First-principles data

formula & symmetry & experiment & method & result \\
\hline
tetragonal RDP & - & a = 7.608, c = 7.296 Å (298 K) & r2SCAN0 & unit-cell parameter a 7.532 Å; c lattice constant 7.243 Å \\
tetragonal potassium azide & - & - & PBE0 & computed min. direct gap 6.28 eV \\
magnesium gallium sulfide (MgGa2S4) & C2/c & - & r2SCAN+D4 & static dielectric constant κ 9.2 \\
Ba5(BO3)3F & Pnma & optical gap 5.3 eV (orthorhombic, Sr5(BO3)3F type, single crystal, 300 K, optical absorption) & MS2 & computed min. direct gap 4.43 eV \\